Within r2SCAN+rVV10, the (011) surface of Cs(NH3)OH (space group #14) (H (out of NH2O) termination above NHO (out of NH2O) and CsH, from the bulk band edges) is found to have an ionization energy of 4.73 eV.
Within DFT-HSE06, the (100) surface of Sr6Sc2Al4O15 (space group #5) (O termination above SrScO and Al, from the bulk band edges) is found to have an ionization energy of 5.68 eV.
Within DFT-r2SCAN, the (001) surface of Ba2LaTaO6 (space group #14) (O termination above 2 Ba, from the bulk band edges) is found to have an ionization energy of 4.01 eV.
Within DFT-HSE06, the (110) surface of ZrGe2O6 (space group C2/c) (ending in O over O and Zr, from the bulk band edges) is found to have an ionization energy of 8.39 eV.
The (101) surface of La3CuO2S3 (space group Pnma) (ending in S over La and S, from the bulk band edges) was studied in DFT-HSE06, where its ionization energy equals 4.93 eV.
The (001) surface of La4Cu3MoO12 (space group #11) (O termination above La2MoO5, from the bulk band edges) was studied in DFT-r2SCAN, where its ionization energy equals 5.26 eV.
The (10-11) surface of KErTe2 (space group #166) (half a plane of K termination above Te, from the bulk band edges) was studied in DFT-HSE06 (remark: 4f levels left out), where its ionization energy equals 4.56 eV.
Within DFT-HSE06, the (101) surface of calcium metastannate (CaSnO3) (space group #74) (Ca termination above 2 O, from the bulk band edges) is found to have an ionization energy of 5.86 eV. In experiments on CaSnO3 (Pnma), the ionisation energy is 8.207 eV (film, 17 nm, in situ UPS).
Within DFT-r2SCAN, the (010) surface of TiSn7O16 (space group #71) (4 O termination above TiSn7O8, from the bulk band edges) is found to have an ionization energy of 7.93 eV.
The (014) surface of PtSi3P2 (space group #1) (Si0.5P0.5 (out of PtSi3P2) termination above PtSi3P2, from the bulk band edges) was studied in DFT-r2SCAN, where its ionization energy equals 5.51 eV.
Within DFT-HSE06, the (100) surface of Pd(SO4)2 (space group #12) (O termination above S, O and 2 O, from the bulk band edges) is found to have an ionization energy of 10.40 eV.
Within DFT-r2SCAN, the (001) surface of AgCuInF6 (space group #15) (half a plane of Ag termination above F, from the bulk band edges) is found to have an ionization energy of 6.21 eV.
Within DFT-HSE06, the (010) surface of orthorhombic lithium titanium oxyphosphate (half a plane of Li termination above O, from the bulk band edges) is found to have an ionization energy of 7.77 eV.
The (011) surface of C7H6CuMo2N4O7 (space group #2) (O (out of OH2) termination above 2 H (out of OH2) and N, from the bulk band edges) was studied in r2SCAN+rVV10, where its ionization energy equals 7.15 eV.
The (011) surface of CaNi2O3(O2) (space group #59) (O termination above Ni (out of NiO), O and NiO, from the bulk band edges) was studied in DFT-r2SCAN, where its ionization energy equals 5.53 eV.
The (10-1) surface of barium disilicate (BaSi2O5) (space group #15) (O (out of SiO) termination above Ba, half a plane of O, Si (out of SiO) and O, from the bulk band edges) was studied in DFT-HSE06, where its ionization energy equals 6.58 eV.
Within r2SCAN+rVV10, the (001) surface of CrO2F2 (space group P21/c) (ending in F over O, from the bulk band edges) is found to have an ionization energy of 9.30 eV.
The (01-12) surface of V2Fe3Ge2 (space group #160) (2 V termination above 2 Fe, from the bulk band edges) was studied in DFT-HSE06, where its ionization energy equals 4.20 eV.
Within DFT-HSE06, the (100) surface of C10H4O4Pb (space group #2) (PbO (out of PbCO3) termination above half a plane of H, C, O, CO2 (out of PbCO3) and 2 C, from the bulk band edges) is found to have an ionization energy of 6.36 eV.
The (10-17) surface of MnHfO3 (space group #148) (O termination above Mn, O and HfO, from the bulk band edges) was studied in r2SCAN+U, where its ionization energy equals 5.86 eV.
Within DFT-HSE06, the (110) surface of Ag2ZnAlF7 weberite (half a plane of F termination above F and F, from the bulk band edges) is found to have an ionization energy of 8.07 eV.
The (102) surface of TlSn2Br5 (space group #140) (Sn termination above Br, from the bulk band edges) was studied in DFT-HSE06, where its ionization energy equals 6.50 eV.
Within DFT-HSE06, the (101) surface of CdSiN2 (space group #122) (half a plane of N termination above Cd, from the bulk band edges) is found to have an ionization energy of 5.42 eV.
Within DFT-HSE06, the (110) surface of ordered CaTe0.2Se0.8 (space group #87) (CaSe termination above CaSe and CaSe, from the bulk band edges) is found to have an ionization energy of 5.04 eV.